Q: What does WC give for a (010)-oriented surface of ordered AlP0.6As0.4 in Cm (slab thickness = 5.9 Å)?
A: The calculated minimum direct band gap is 0.507 eV.

Task: estimate the optB88-vdW result for a neutral S-on-Se antisite (site 2 of 3) in TaPt2S3Se3 in P3m1 (36-atom cell, from the pure elements) (remark: doubtful: it includes the strain energy of another functional's geometry).
Answer: ΔEf -0.80 eV

Q: What does PBEsol give for a (10-10)-oriented surface of Pb6Se5Te in P-3m1 (slab thickness = 11.3 Å)?
A: The ionization potential is 4.82 eV.

Task: estimate the PBEsol result for Br incorporated on the O sublattice (3-fold site) in ferroelectric orthorhombic HfO2 (1/16 substitution).
Answer: net spin magnetisation per cell 0.995 μ_B and maximum local spin moment 0.173 μ_B

Task: estimate the r²SCAN result for NpP in Pm-3m.
Answer: net spin moment 1.97 μB/atom

Task: estimate the r²SCAN-L result for VZrNb2B3 in Cm.
Answer: V/N 13.7 Å3/atom

Task: estimate the LDA (VWN) result for La4PtNi3 in Pmm2.
Answer: density of states within about 0.4 eV of the Fermi energy 0.829 states/eV per atom

Q: What does mBJ give for GaAlFe2K2H12 in C2?
A: The me* is 1.75 m_e.

Q: What does r²SCAN give for the (100) surface of Li2CdSiS4 in I-4 (5.6 Å film)?
A: The ionization potential is 5.78 eV.

Task: estimate the r²SCAN result for Au4CsRbP2 in F222.
Answer: energy at which optical absorption first reaches 10 per micrometre 1.701 eV, reflectance R at λ = 589 nm 40.09 %, RI at 589 nm 3.720, RI at 193 nm 1.548 and imaginary part of the refractive index at 193 nm 1.114

Q: What does r²SCAN give for a neutral Mn-site vacancy in Mn6N in C2/m (supercell of 28 atoms, under manganese-rich conditions) (remark: doubtful: the cells may be in different spin or electronic states, so their differences needn't come from the stated change)?
A: The ΔEf is -5.28 eV.

Q: What does r²SCAN give for a neutral Si-site vacancy in Hf5C3Si2 in C2/m (30-site supercell, all Δμ = 0 relative to the elemental phases)?
A: The ΔEf is 2.17 eV.

Q: What does HSE06 give for AlCu2Zr5 in I4/mmm?
A: The density of states within about 0.2 eV of the Fermi energy is 0.651 states/eV per atom.

Task: estimate the PBEsol result for S incorporated on the O sublattice in NbLaPO in P4/nmm (1/8 substitution).
Answer: density of states within about 0.4 eV of the Fermi energy 0.381 states/eV per atom

Q: What does r²SCAN give for La incorporated on the Y sublattice (next to 7 Pd) in CuPd3Y4 in Pmm2 (1/16 substitution)?
A: The a is 3.775 Å, the cell parameter along the b axis is 4.532 Å, the c-axis lattice parameter is 10.47 Å, the ⟨dNN⟩ (dopant site, 7-fold coordination) is 3.047 Å and the relative variation of the volume per atom is 0.892 %.

Q: What does PBEsol give for Ga3PtLa in I4mm (remark: without LO-TO splitting)?
A: The highest optical phonon frequency at Γ is 224 1/cm.

Task: estimate the DD-PBE0 result for Al incorporated on the vanadium sublattice in zircon-type VLuO4 (1/6 substitution).
Answer: calculated largest gap near EF 2.858 eV, calculated ε(lowest unoccupied) − ε(highest occupied) 0.000 eV, net spin magnetisation per cell 2 μ_B and maximum local spin moment 0.396 μ_B
When undoped VLuO4 (I41/amd) is measured, the band gap is 3.87 eV (luminescence excitation spectra).

Task: estimate the r²SCAN result for Ge incorporated on the Si sublattice in orthorhombic ZnCu2SiS4 (1/4 substitution).
Answer: substitution energy 0.96 eV

Q: What does r²SCAN give for BaCuGe3 in I4mm?
A: The V/N is 21.2 Å3/atom.

Task: estimate the PBEsol result for NaB6C in Amm2.
Answer: isotropic aggregate VS 8.249 km/s and θD from the mean sound velocity 1349 K

Q: What does SevenNet-0 (machine-learned potential) give for the (100) surface of BaGa in I4/mmm (14.6 Å film)?
A: The surface formation energy is 0.35 J/m².

Q: What does rVV10 give for Cl substituting for F (site 5 of 6) in AuAs2F12 in P-1 (1 in 24)?
A: The density of states within about 0.4 eV of the Fermi energy is 0.184 states/eV per atom.

Q: What does DD-RSH-CAM give for Bi substituting for Ge in Zn2GeSiN4 in I-4 (1 in 4) (remark: doubtful: the run may have ended in a false, metastable or unconverged electronic or spin state)?
A: The calculated largest gap near EF is 1.754 eV, the calculated ε(lowest unoccupied) − ε(highest occupied) is 0.000 eV, the net spin magnetisation per cell is 0.500 μ_B and the maximum local spin moment is 0.097 μ_B.

Q: What does HSE06 give for the (110) surface of Ag3Cu in P4/mmm (8.0 Å film)?
A: The vacuum work function is 3.96 eV.